Formula & Symmetry & System & Theory & Remark & Result & experimental value \\
\hline
Cu9LaMg2 & P63/mmc, #194 & - & LDA & - & ΔEf -0.15 eV per atom & - \\
ordered SnS0.5Se0.5 & P4/mmm, #123 & +0.8% [100] uniaxial strain & SevenNet-0 (machine-learned potential) & - & energy difference ΔE with respect to the unstrained lattice 0.185 meV per atom; uniaxial tensile stress (negative in compression) 0.286 GPa & - \\
wurtzite GaAs & P63mc & - & PBEsol & - & Voigt–Reuss–Hill shear modulus 41.04 GPa; E_Hill 103.1 GPa; total energy per atom referenced to the zinc-blende (B3) structure 11.19 meV per atom & GaAs (F-43m): shear modulus = 46.6 GPa, Young's modulus = 117 GPa \\
LaPdBiSb & P4/nmm & - & PW91 & - & ΔEf -0.85 eV per atom & - \\
LuO14Sc5Ta2 & C2, #5 & +3.6% biaxial (001) strain at constant perpendicular cell length & PBEsol & - & conduction-band effective mass 1.24 m_0 & - \\
W2SeTe3 & P-3m1 & P-3m1 order with 20% unlike pairs & PBE+D3(BJ) & - & K0 51 GPa & - \\
ordered MgS0.5Se0.5 & R3m, #160 & - & PBE & - & crystal density 2.660 g/cm^3; mean nearest-neighbour distance 2.498 angstrom & - \\
Zn8SnSiGe2 & I4/mmm & - & optB88-vdW & doubtful: it includes the strain energy of another functional's geometry & ΔEf 0.15 eV per atom & - \\
NaAsF6 & Fm-3m & - & r2SCANh & - & theoretical band gap 6.97 eV & - \\
Mn2PdZn & P4/mmm, #123 & - & SevenNet-0 (machine-learned potential) & - & atomic volume 14.9 A^3/atom & - \\
omega-Ti & - & - & PBE & - & K0 112 GPa & bulk modulus = 111 GPa (polycrystal, resonant ultrasound) \\
L12 HfRh3 & - & under an applied pressure of 12 GPa & r2SCAN & - & lattice parameter along the a axis 3.855 angstrom; crystal density 14.12 g/cm^3; mean nearest-neighbour distance 2.726 angstrom; shortest center-to-vertex distance in the Hf coordination polyhedron 2.726 angstrom; distance from Hf to its farthest first-shell neighbor 2.726 angstrom; relative volume change -4.366 % & HfRh3 (Cu3Au type, Pm-3m) at ambient pressure: a = 3.912 Å \\